{"compound": "PdPtSn2S8", "space_group": "P-1", "system": "biaxially strained by +2.4% in the (100) plane", "method": "r2SCAN+D3(BJ)", "remark": "without LO-TO splitting", "highest optical phonon frequency at Γ [cm⁻¹]": 336}
{"compound": "ordered Cd0.5Hg0.5S", "space_group": "P3m1", "method": "DFT-PBEsol", "remark": "without LO-TO splitting", "highest optical phonon frequency at Γ [cm⁻¹]": 291}
{"compound": "TiNbZn", "space_group": "Imm2", "method": "DFT-PBEsol", "remark": "without LO-TO splitting", "highest optical phonon frequency at Γ [cm⁻¹]": 248}
{"compound": "GaAl3P3As", "space_group": "Pm", "method": "DFT-HSE06", "remark": "without LO-TO splitting", "highest optical phonon frequency at Γ [cm⁻¹]": 438}
{"compound": "8H-zinc sulfide", "system": "under 6 GPa", "method": "DFT-r2SCAN", "remark": "without LO-TO splitting", "highest optical phonon frequency at Γ [cm⁻¹]": 371, "expt.": "ZnS (F-43m) at ambient pressure: highest zone-centre phonon 278 cm⁻¹ (at 16 K, by Raman scattering)"}
{"compound": "Na2SiSeO6", "space_group": "R3", "method": "SevenNet-0 (machine-learned potential)", "remark": "without LO-TO splitting", "highest optical phonon frequency at Γ [cm⁻¹]": 750}
{"compound": "ZnHgIn2F10", "space_group": "P-1", "method": "DFT-r2SCAN", "remark": "without LO-TO splitting", "highest optical phonon frequency at Γ [cm⁻¹]": 571}
{"compound": "NbAl5", "space_group": "R-3c", "method": "PET-OMAD-S (machine-learned potential)", "remark": "without LO-TO splitting", "highest optical phonon frequency at Γ [cm⁻¹]": 371}
{"compound": "HfPtCu2", "space_group": "P4/mmm", "method": "DFT-r2SCAN", "remark": "without LO-TO splitting", "highest optical phonon frequency at Γ [cm⁻¹]": 186}
{"compound": "MnSnF6", "space_group": "Fm-3m", "method": "DFT-HSE06", "remark": "not the ground state; doubtful: two programs disagree under PBEsol; without LO-TO splitting", "highest optical phonon frequency at Γ [cm⁻¹]": 630}
{"compound": "aluminum niobate", "space_group": "P2_12_12", "method": "PET-OMAD-S (machine-learned potential)", "remark": "without LO-TO splitting", "highest optical phonon frequency at Γ [cm⁻¹]": 808}
{"compound": "Mg4ZnCdS6", "space_group": "C2/m", "system": "under 10 GPa", "method": "DFT-r2SCAN", "remark": "without LO-TO splitting", "highest optical phonon frequency at Γ [cm⁻¹]": 421}
{"compound": "Mg2TiGeO6", "space_group": "C2/m", "method": "SevenNet-l3i5 (machine-learned potential)", "remark": "without LO-TO splitting", "highest optical phonon frequency at Γ [cm⁻¹]": 680}
{"compound": "ordered In0.25Al0.75Se", "space_group": "P6_3mc", "system": "in the unit cell of InAl3Te4", "method": "PET-MAD-S 1.6+D3(BJ) (machine-learned potential)", "remark": "without LO-TO splitting", "highest optical phonon frequency at Γ [cm⁻¹]": 427}
{"compound": "CsZn4BiAs2", "space_group": "P4/mmm", "system": "-2% axial strain in the [001] direction", "method": "PET-OMat-S (machine-learned potential)", "remark": "without LO-TO splitting", "highest optical phonon frequency at Γ [cm⁻¹]": 199}
{"compound": "In2Au4SbBi", "space_group": "Fmmm", "method": "DFT-HSE06", "remark": "doubtful: it relaxed to a cell whose proportions differ from the given one's by over 8%; without LO-TO splitting", "highest optical phonon frequency at Γ [cm⁻¹]": 124}
{"compound": "Ga5AlP3N3", "space_group": "P3m1", "method": "DFT-PBEsol", "remark": "without LO-TO splitting", "highest optical phonon frequency at Γ [cm⁻¹]": 628}
{"compound": "alpha-cadmium diphosphide", "method": "DFT-PBEsol", "remark": "without LO-TO splitting", "highest optical phonon frequency at Γ [cm⁻¹]": 459, "expt.": "CdP2 (P43212): highest zone-centre phonon 465.7 cm⁻¹ (single crystal, infrared reflectance)"}
{"compound": "zinc-blende magnesium selenide", "space_group": "F-43m", "system": "biaxially strained by -0.75% in the (110) plane", "method": "DFT-r2SCAN", "remark": "without LO-TO splitting", "highest optical phonon frequency at Γ [cm⁻¹]": 278}
{"compound": "FeCoB2", "space_group": "Imm2", "system": "in the unit cell of FeRuB2", "method": "DFT-PBEsol", "remark": "without LO-TO splitting", "highest optical phonon frequency at Γ [cm⁻¹]": 765}
{"compound": "Ba2CdF6", "space_group": "P-3m1", "system": "on the lattice of Ba2MgF6", "method": "r2SCAN+D4", "remark": "without LO-TO splitting", "highest optical phonon frequency at Γ [cm⁻¹]": 516}
{"compound": "Mg4Si3GeN8", "space_group": "P1", "system": "+2.4% axial strain in the [010] direction", "method": "DFT-r2SCAN", "remark": "without LO-TO splitting", "highest optical phonon frequency at Γ [cm⁻¹]": 934}
{"compound": "MgZn4SSe4", "space_group": "I-4m2", "system": "+2% uniaxial deformation along [001], cell otherwise fixed", "method": "DFT-HSE06", "remark": "without LO-TO splitting", "highest optical phonon frequency at Γ [cm⁻¹]": 340}
{"compound": "Hf2TiZrN4", "space_group": "P2/m", "method": "MACE-MPA-0 (machine-learned potential)", "remark": "without LO-TO splitting", "highest optical phonon frequency at Γ [cm⁻¹]": 538}
{"compound": "Cs4Ca2Te3S", "space_group": "Cm", "system": "applied [001]–[010] shear of +3%", "method": "DFT-PBEsol", "remark": "without LO-TO splitting", "highest optical phonon frequency at Γ [cm⁻¹]": 278}
{"compound": "tantalum arsenide", "space_group": "I4_1md", "method": "DFT-HSE06", "remark": "without LO-TO splitting", "highest optical phonon frequency at Γ [cm⁻¹]": 262, "expt.": "highest zone-centre phonon 260.9 cm⁻¹ (non-centrosymmetric body-centred tetragonal, single crystal, 300 K, polarized Raman scattering)"}
{"compound": "Fr4Na4Te3Se", "space_group": "I4mm", "system": "+2% axial strain in the [110] direction", "method": "PET-MAD-S 1.6 (machine-learned potential)", "remark": "without LO-TO splitting", "highest optical phonon frequency at Γ [cm⁻¹]": 184}
{"compound": "HfZrN2O", "space_group": "I4mm", "system": "under 12 GPa", "method": "DFT-r2SCAN", "remark": "without LO-TO splitting", "highest optical phonon frequency at Γ [cm⁻¹]": 868}
{"compound": "Cu2AuIn", "space_group": "P4/mmm", "method": "DFT-HSE06", "remark": "without LO-TO splitting", "highest optical phonon frequency at Γ [cm⁻¹]": 179}
{"compound": "HfTiMnRh", "space_group": "P4mm", "method": "MACE-MPA-0 (machine-learned potential)", "remark": "without LO-TO splitting", "highest optical phonon frequency at Γ [cm⁻¹]": 274}
{"compound": "TlVTe3", "space_group": "C222_1", "method": "DFT-HSE06", "remark": "without LO-TO splitting", "highest optical phonon frequency at Γ [cm⁻¹]": 306}
{"compound": "KLa2FeO6", "space_group": "R-3", "method": "DFT-r2SCAN", "remark": "without LO-TO splitting", "highest optical phonon frequency at Γ [cm⁻¹]": 659}